{"formula": "L10 CoPd", "xc": "WC", "mean atomic volume [A^3/atom]": 12.8}
{"formula": "D022 NbAl3", "xc": "r2SCAN+rVV10", "mean atomic volume [A^3/atom]": 15.7}
{"formula": "HfSc3N4", "sg": "Pm-3m", "case": "uniaxially strained by +1.5% along [001]", "xc": "RPBE", "mean atomic volume [A^3/atom]": 11.8}
{"formula": "TiCoAl2", "sg": "I4/mmm", "xc": "PBE", "mean atomic volume [A^3/atom]": 13.9}
{"formula": "CsCl-type LiAu", "xc": "RPBE", "mean atomic volume [A^3/atom]": 16.0}
{"formula": "Sr3Ta2SnO9", "sg": "P4/mmm", "xc": "MACE-MPA-0 (machine-learned potential)", "mean atomic volume [A^3/atom]": 13.6}
{"formula": "PdNiSi2", "sg": "P21", "case": "(010)-plane biaxial strain: +0.5%", "xc": "PET-OMAD-S (machine-learned potential)", "mean atomic volume [A^3/atom]": 12.7}
{"formula": "zinc-blende SiGe", "sg": "F-43m", "xc": "PBEsol", "mean atomic volume [A^3/atom]": 21.2}
{"formula": "SnGeS2Te2", "sg": "Pm", "xc": "optB88-vdW", "mean atomic volume [A^3/atom]": 30.3}
{"formula": "tetragonal perovskite PbTiO3", "case": "uniaxially strained by +2.4% along [100]", "xc": "PET-OMat-S (machine-learned potential)", "mean atomic volume [A^3/atom]": 14.0, "experimental value": "unstrained PbTiO3 (P4mm): volume 12.63 Å³/atom (diffraction)"}
{"formula": "Cd3SSe2", "sg": "Immm", "xc": "rev-vdW-DF2", "mean atomic volume [A^3/atom]": 22.5}
{"formula": "FeCoNi6", "sg": "P4/mmm", "xc": "PBEsol", "mean atomic volume [A^3/atom]": 10.5}
{"formula": "CoAg", "sg": "Fdd2", "xc": "EAM (force field)", "mean atomic volume [A^3/atom]": 14.3}
{"formula": "SnSi3O8", "sg": "C2", "xc": "PBEsol", "mean atomic volume [A^3/atom]": 15.6}
{"formula": "FeCo3", "sg": "Pmmm", "xc": "PET-OMat-S (machine-learned potential)", "mean atomic volume [A^3/atom]": 11.1}
{"formula": "HoFeO3", "sg": "Pnma", "xc": "PBE+U", "mean atomic volume [A^3/atom]": 11.4, "experimental value": "volume 11.22 Å³/atom (diffraction)"}